First-principles data

| compound | symmetry | system | theory | remark | calculated energy gap [eV] | measured |
|---|---|---|---|---|---|---|
| MgPb | C2/m | (001) surface, 10.7 Å film | r2SCAN+rVV10 | - | 0.00 | - |
| Sc3Al2N5 | #139 | - | DFT-PBE | - | 0.29 | - |
| W2Te3S | #8 | - | HSE06@PBE | - | 1.24 | - |
| titanium disilicide | - | (100) surface slab, thickness: approx. 7 Å | WC | - | 0.00 | - |
| Zr4Te3SSe4 | - | sheet | DFT-HSE06 | doubtful: the step to a band edge, which was taken from another method's bands, may not hold here | 0.38 | - |
| InSbSeTe2 | #160 | atomically thin sheet, 1L | PBE+D3(BJ) | - | 0.53 | - |
| PtNiGeSi | #31 | (100)-oriented surface, film 10.7 angstroms in thickness | DFT-PBEsol | - | 0.00 | - |
| half-Heusler TiPtGe | - | - | rSCAN | - | 1.08 | - |
| Ga2AlP3 | #44 | (010)-oriented surface, film 11.7 angstroms in thickness | PBE0@PBE | - | 2.54 | - |
| germanium telluride | - | (10-10) surface slab, ≈7 Å thick, Te → S substitution at the outermost Te sites | HSEsol | doubtful: the step to a band edge, which was taken from another method's bands, may not hold here | 0.00 | - |
| InAlSe3 | #161 | (11-20)-oriented surface, film 10.0 angstroms in thickness | HSE06@PBE | - | 1.64 | - |
| yttrium orthoaluminate | #167 | (11-20)-oriented surface, film 7.9 angstroms in thickness | HSE06@PBE | - | 5.66 | - |
| face-centered cubic cadmium | - | - | SCAN | - | 0.00 | Cd (P63/mmc): band gap 0 eV (a metal, no gap) |
| zinc-blende ScN | F-43m | - | r2SCAN+rVV10 | - | 2.80 | ScN (Fm-3m): band gap 0.9 eV |
| Ca2Pd2Ge | #43 | (100)-oriented surface, film 7.4 angstroms in thickness | DFT-PBEsol | - | 0.00 | - |
| BiRuO3 | R3c | (11-20) surface, 5.8 Å film | DFT-PBE | - | 0.00 | - |